Q: What does r2SCAN give for Li2Ni2SbO6 [C2221]?
A: The largest spin moment on one atom is 1.620 μB.

Task: estimate the PBE+D3(BJ) result for Sb4SeTe5 [P1] (-0.5% biaxial strain parallel to (010)) (remark: doubtful: it relaxed to a cell whose proportions differ from the given one's by over 8%).
Answer: volume 30.4 Å³ per atom

Q: What does GFN1-xTB (tight binding) give for Co2Ni3Si10 [Immm] (+2% biaxial strain parallel to (001))?
A: The energy relative to the unstrained cell is 4.818 meV/atom and the mean in-plane stress, positive in tension is 2.705 GPa.

Task: estimate the PBEsol result for MnFeNiO4 [Imma] (-0.8% strain applied along the [100] axis).
Answer: lattice constant a 5.833 Å, lattice constant b 5.778 Å, lattice constant c 8.165 Å, density 5.635 g/cm³, mean distance to the nearest neighbour 1.908 Å and shortest distance from Fe to its first shell of neighbours 1.874 Å

Q: What does PBE+U give for SrMn2F8 [I422]?
A: The largest spin moment on one atom is 3.840 μB.

Q: What does PBE give for HfTi5N6 [P-31m]?
A: The density is 6.711 g/cm³, the mean distance to the nearest neighbour is 2.168 Å, the lattice constant a is 5.214 Å, the lattice constant c is 5.275 Å and the mean distance from the Ti site to its 6 nearest neighbours is 2.174 Å.

Q: What does PBEsol give for ZrMoC2 [P4/mmm] (+0.75% biaxial strain in the (001) plane)?
A: The density of states within about 0.2 eV of the Fermi level is 0.424 states/eV per atom, the mean Fermi velocity is 6.277 10⁵ m/s and the mean in-plane stress, positive in tension is 5.092 GPa.

Q: What does PET-OMAD-S (machine-learned potential) give for Sr2NbWO6 [P4/m]?
A: The volume is 12.7 Å³ per atom.

Q: What does r2SCAN give for rock-salt NaF?
A: The volume is 12.0 Å³ per atom.
Experiment gives it a volume of 12.49 Å³/atom (341 K, diffraction).

Task: estimate the r2SCAN result for InGa2AlO6 [Cm] (uniaxial strain ∥ [010]: +3%, transverse dimensions constant) (remark: doubtful).
Answer: hole mass (harmonic mean over directions) 3.168 m_e

Q: What does PBEsol give for InGaAl2P4 [R3m] (remark: without LO-TO splitting)?
A: The highest zone-center phonon frequency is 456 cm⁻¹.

Task: estimate the PBEsol result for cubic perovskite CsSnI3 (-0.8% biaxial strain parallel to (111)).
Answer: volume 46.4 Å³ per atom
As measured, unstrained CsSnI3 (Pnma) has a volume of 43.59 Å³/atom (300 K, diffraction).

Task: estimate the PBE result for W2N [P-31m].
Answer: volume 12.5 Å³ per atom

Task: estimate the PBE+D3(BJ) result for β-TiBr3 (+2.4% biaxial strain parallel to (0001)).
Answer: net magnetic moment 0.06 μB per atom

Task: estimate the MACE-MPA-0 (machine-learned potential) result for LiBiSn2O6 [P4/mmm] (remark: without LO-TO splitting).
Answer: highest zone-center phonon frequency 749 cm⁻¹

Q: What does EAM (force field) give for Fe3Co5 [Pmm2] (-0.75% strain applied along the [001] axis)?
A: The energy relative to the unstrained cell is 0.344 meV/atom and the uniaxial stress, positive in tension is -1.227 GPa.